{"formula": "tetragonal BaCaO₆Ti₂", "sg": "No. 99", "case": "+2% uniaxial deformation along [110], cell otherwise fixed", "xc": "PBE", "remark": "doubtful", "hole mass (harmonic mean over directions) [m_e]": 1.642}
{"formula": "CdCl2-type nickel(II) chloride", "case": "-3% equibiaxial strain in (0001), other strain components zero", "xc": "PET-OMat-S+D3(BJ) (machine-learned potential)", "energy relative to the unstrained cell [meV/atom]": 13.74, "mean in-plane stress, positive in tension [GPa]": -4.066}
{"formula": "trigonal Al₂GaNP₂", "sg": "No. 156", "xc": "PBEsol", "calculated band gap [eV]": 0.00}
{"formula": "WMoO6", "sg": "P4mm", "xc": "PW91", "volume [Å³ per atom]": 14.5}
{"formula": "anduoite (ruthenium diarsenide)", "case": "-0.75% uniaxial strain parallel to [010]", "xc": "PBEsol", "longest distance from Ru to its first shell of neighbours [Å]": 2.467, "mean transverse strain [%]": 0.146}
{"formula": "antiperovskite Co₃GaN", "case": "at the lattice parameters of Cr₃GaN", "xc": "PBE", "net moment [μB per atom]": 0.55}
{"formula": "monoclinic ordered In₀.₂₅Al₀.₇₅N", "sg": "No. 8", "case": "+1.5% uniaxial strain parallel to [010]", "xc": "PBEsol", "mean electron mass [electron masses]": 0.23}
{"formula": "delta2-molybdenum mononitride", "xc": "LDA", "density of states within about 0.2 eV of the Fermi level [states/eV per atom]": 0.454, "mean Fermi velocity [10⁵ m/s]": 7.088}
{"formula": "rhombohedral O₈Si₃Zr", "sg": "No. 160", "case": "under an applied pressure of 2 GPa", "xc": "LAK", "calculated band gap [eV]": 4.50}
{"formula": "cubic Laves phase lanthanum dialuminide", "sg": "No. 227", "case": "under an applied pressure of 1.5 GPa", "xc": "r2SCAN", "density of states within about 0.2 eV of the Fermi level [states/eV per atom]": 0.556}
{"formula": "monoclinic AlGaInP₃", "sg": "No. 8", "case": "-1.5% uniaxial strain parallel to [010]", "xc": "GFN1-xTB (tight binding)", "volume [Å³ per atom]": 22.9}
{"formula": "monoclinic BrClPt", "sg": "No. 9", "xc": "rev-vdW-DF2", "mean electron mass [electron masses]": 0.58}
{"formula": "rhombohedral ordered AlP₀.₅As₀.₅", "sg": "No. 160", "xc": "SevenNet-0 (machine-learned potential)", "lowest optical phonon at the zone centre (negative if imaginary) [cm⁻¹]": 68.69}
{"formula": "trigonal PtSSe₃Ti", "sg": "No. 156", "xc": "PBE+D3(BJ)", "remark": "doubtful", "density of states within about 0.2 eV of the Fermi level [states/eV per atom]": 0.309}
{"formula": "BiSb₅Se₉", "case": "ultrathin sheet, +1.6% in-plane uniaxial strain perpendicular to the shortest lattice vector", "xc": "PBEsol", "mean distance to the nearest neighbour [Å]": 2.816, "height between the outermost atoms [Å]": 6.825, "shortest distance from Se to its first shell of neighbours [Å]": 2.752, "longest distance from Se to its first shell of neighbours [Å]": 3.007, "transverse strain in the plane [%]": -0.452}
{"formula": "orthorhombic Au₃Ga₃Hf₂", "sg": "No. 38", "xc": "MACE-MPA-0 (machine-learned potential)", "remark": "without LO-TO splitting", "top optical phonon [cm⁻¹]": 163}
{"formula": "SnSe2", "sg": "I-42d", "xc": "PBE+D3", "calculated smallest direct gap [eV]": 1.110, "experimental value": "SnSe2 (P-3m1): smallest direct gap = 1.62 eV (optical measurement)"}
{"formula": "BaNiGaF7", "sg": "C2/c", "xc": "PBE+U", "net moment [μB per atom]": 0.20}
{"formula": "tetragonal ordered Sn₀.₂₅Si₀.₇₅", "sg": "No. 115", "case": "+2.25% uniaxial strain parallel to [110]", "xc": "PBE", "calculated band gap [eV]": 0.21}
{"formula": "monoclinic CuFI₂V", "sg": "No. 10", "case": "at the lattice parameters of VCuBr₂F", "xc": "r2SCAN", "net moment [μB per atom]": 0.60}
{"formula": "cubic Ba₂O₆TaTi", "sg": "No. 225", "xc": "MACE-MPA-0 (machine-learned potential)", "shear modulus (Hill average) [GPa]": 86.85, "Young's modulus (Hill average) [GPa]": 219.2, "elastic constant C11 [GPa]": 261.1, "elastic constant C12 [GPa]": 99.72, "elastic constant C44 [GPa]": 91.23, "Poisson's ratio (Hill average)": 0.262}
{"formula": "cubic titania", "sg": "No. 225", "case": "at the lattice parameters of ZrO₂", "xc": "r2SCAN+rVV10", "hole mass (harmonic mean over directions) [m_e]": 0.573, "experimental value": "unstrained TiO2 (anatase, I41/amd): hole mass = 0.8 m_e (298 K)"}
{"formula": "ThP2C", "sg": "R-3m", "xc": "PBEsol", "lowest optical phonon at the zone centre (negative if imaginary) [cm⁻¹]": -262.6}
{"formula": "tetragonal AuVZn₂", "sg": "No. 123", "xc": "PET-OMat-S (machine-learned potential)", "remark": "without LO-TO splitting", "top optical phonon [cm⁻¹]": 228}